Task: estimate the DFT (PBEsol) result for cubic Ca4Ni [Pm-3m].
Answer: mean density of states in a window of roughly ±0.2 eV centred on E_F 0.692 states/eV per atom, Voigt–Reuss–Hill shear modulus 15.69 GPa, polycrystalline Young's modulus (Hill) 39.27 GPa, elastic stiffness c11 50.58 GPa, elastic stiffness c12 14.25 GPa and elastic stiffness c44 14.22 GPa

Q: What does PET-OMAD-S (machine-learned potential) give for tetragonal Mg3BN3 (magnesium boronitride) [P4/mmm]?
A: The E_f is -0.91 eV atom⁻¹.

Q: What does rev-vdW-DF2 give for hexagonal TaNbInC [P-6m2]?
A: The E_f is -0.47 eV atom⁻¹.

Q: What does vdW-DF-cx give for monoclinic W2SeS2Te [Cm]?
A: The computed E_g^dir is 0.708 eV.

Q: What does HSE12s give for IrAgCu3 [Cm] (+3.6% biaxial strain in the (001) plane)?
A: The energy difference ΔE with respect to the unstrained lattice is 30.11 meV per atom and the mean in-plane stress (negative in compression) is 8.868 GPa.

Task: estimate the r2SCAN+D3(BJ) result for orthorhombic Sn3GeO8 [Immm].
Answer: computed energy gap 1.78 eV

Q: What does DFT (LDA) give for orthorhombic PtCu3 [Cmmm]?
A: The E_f is -0.11 eV atom⁻¹.
Measurements on PtCu3 (Pm-3m) find a formation enthalpy of -43.19 kJ/mol (powder, direct synthesis calorimetry).

Q: What does HSE06+D3(BJ) give for orthorhombic ZrMoS4 [Pmmn] (+3.6% uniaxial strain along [100])?
A: The V/N is 19.0 Å3/atom.

Q: What does hybrid DFT (HSE06) give for monoclinic Nb2Ta3 [C2/m]?
A: The mean density of states in a window of roughly ±0.2 eV centred on E_F is 1.099 states/eV per atom.

Task: estimate the hybrid DFT (HSE06) result for orthorhombic TaVGa [Imma] (-0.5% biaxial strain in the (100) plane).
Answer: lowest zone-centre optic mode frequency (negative when imaginary) 117.5 cm⁻¹

Q: What does hybrid DFT (HSE06) give for tetragonal La3Ni2Au [P4/mmm] (on the lattice of Y3Ni2Au)?
A: The computed energy gap is 0.00 eV.

Q: What does MS-B86bl give for cubic CaLaCuGa [F-43m]?
A: The E_f is -0.30 eV atom⁻¹.

Task: estimate the DFT (r2SCAN) result for Ag2InAlTe4 [I-4].
Answer: direction-averaged hole mass m_h (harmonic mean) 0.270 mₑ

Q: What does MS-PBEl give for LiAlS2O8 [C2/m] (remark: doubtful: it relaxed to a cell whose proportions differ from the given one's by over 8%)?
A: The E_f is -1.81 eV atom⁻¹.

Q: What does DFT (LDA) give for trigonal CaBi2O6 [P-31m]?
A: The direction-averaged hole mass m_h (harmonic mean) is 3.319 mₑ.

Task: estimate the r2SCAN+D3(BJ)-ATM result for Hg3In3As2PSe3 [Cm] (+3% biaxial strain in the (010) plane).
Answer: V/N 29.1 Å3/atom